First-principles data

Within HSE, Pb2CdZnSe4 (Pm) (at 2 GPa) is found to have a cell volume per atom of 30 Å³/atom.
CsB3S5 (P1) (+3% uniaxial strain along [100]) was studied in r²SCAN, where its cell volume per atom equals 24 Å³/atom.
monoclinic Ag2HgZrS2Te2 (C2, No. 5) was studied in r²SCAN, where its cell volume per atom equals 29 Å³/atom.
Pb4SbAsBr2 (I-4m2) (+4.5% biaxial strain in the (001) plane) was studied in PET-OMAD-S (machine-learned potential), where its cell volume per atom equals 34 Å³/atom.
Experiment gives unstrained IrO2 (P42/mnm) a volume of 10.68 Å³/atom (diffraction). Within r²SCAN, pyrite-type IrO2 (biaxial ε∥ = +3%, (001) plane) is found to have a cell volume per atom of 10 Å³/atom.
MoMnAs (F-43m) was studied in r2SCAN+rVV10, where its cell volume per atom equals 15 Å³/atom.
Pd5Ag (C2/m) (+2% biaxial strain in the (001) plane) was studied in r²SCAN, where its cell volume per atom equals 16 Å³/atom.
Within r²SCAN, rhombohedral ZnCd4S3Se2 (R3m, No. 160) is found to have a cell volume per atom of 26 Å³/atom.
BaLiBi (P63/mmc) was studied in MACE-MPA-0 (machine-learned potential), where its cell volume per atom equals 33 Å³/atom.
Within GGA-PBEsol, orthorhombic Pb3C (Cmme, No. 67) is found to have a cell volume per atom of 25 Å³/atom.
Experimentally, unstrained NbSe2 (P-6m2) has a volume of 22.24 Å³/atom (diffraction). Within GFN1-xTB (tight binding), hexagonal NbSe2 (P63/mmc, No. 194) (under uniaxial strain of -3% in the [1-100] direction) is found to have a cell volume per atom of 17 Å³/atom.
NaLaAg2Cl6 (R3) (at 6 GPa) was studied in HSE, where its cell volume per atom equals 23 Å³/atom.